Crystal & Space group & System & observed & Method & Remark & Result \\
\hline
Li$_2$Mn$_2$B$_2$O$_7$ & #11 & - & - & PBE+U & - & largest spin moment on one atom 3.900 μB \\
NaMnInF$_6$ (sodium manganese indium fluoride) & #150 & - & - & DFT-r2SCAN & - & largest spin moment on one atom 4.640 μB \\
FePS$_3$ & #12 & - & ordered moment 4.52 μB (monoclinic layered, single crystal, for Fe, 2 K, single-crystal neutron diffraction) & LDA+U & not the ground state & largest spin moment on one atom 3.429 μB \\
EuCoZn12 & Fm-3c & - & - & PBE+U & - & largest spin moment on one atom 6.740 μB \\
Cs2NaFeF6 & Fm-3m & - & - & DFT-HSE06 & - & largest spin moment on one atom 4.340 μB \\
La$_3$CeO$_4$ (lanthanum cerium oxide) & #38 & under 15 GPa & - & DFT-HSE06 & - & largest spin moment on one atom 0.811 μB \\
LuFe3Al2 & P-62m & - & - & DFT-PBE & - & largest spin moment on one atom 2.040 μB \\
spinel MgCo$_2$O$_4$ & - & - & - & PBE+U & - & largest spin moment on one atom 0.000 μB \\
ilmenite-type MnGeO$_3$ & - & -3.6% [0001] uniaxial strain & unstrained MnGeO3 (R-3): ordered moment 4.6 μB (for Mn, 4.2 K, time-of-flight neutron powder diffraction) & DFT-PBEsol & doubtful: differences from other cells or methods may come from unequal k-meshes, smearings or other settings & largest spin moment on one atom 3.937 μB \\
V4GaS8 & F-43m & - & V4GaS8 (rhombohedral lacunar spinel, R3m): ordered moment 0.22 μB (for V, 1.5 K, powder neutron diffraction) & DFT-HSE06 & - & largest spin moment on one atom 1.435 μB \\
FeCr$_2$O$_4$ (iron chromium oxide) & #227 & ε$_{biax}$ = +1% in the (001) plane & - & r2SCAN+rVV10 & - & largest spin moment on one atom 3.232 μB \\
Fe$_4$C (iron carbide) & #221 & alternating spin-up and spin-down (111) planes & - & DFT (LDA) & - & largest spin moment on one atom 2.477 μB; energy relative to the ferromagnetic start 47.63 meV per Fe atom \\
LuFe$_2$O$_4$ (lutetium iron oxide) & #12 & ε$_{biax}$ = +1% in the (001) plane & - & DFT-PBE & - & largest spin moment on one atom 3.596 μB; energy relative to the unstrained cell 1.373 meV/atom; mean in-plane stress, positive in tension 2.065 GPa \\
BaCo$_3$Tl$_2$Pb$_4$ intermetallic & #63 & - & - & DFT-PBE & - & largest spin moment on one atom 1.020 μB \\
BaCr2P2O10 & Fddd & - & - & PBE+U & - & largest spin moment on one atom 2.600 μB \\
Ba3SrMn4O12 & P-3m1 & - & - & PBEsol+U & not the ground state & largest spin moment on one atom 2.877 μB \\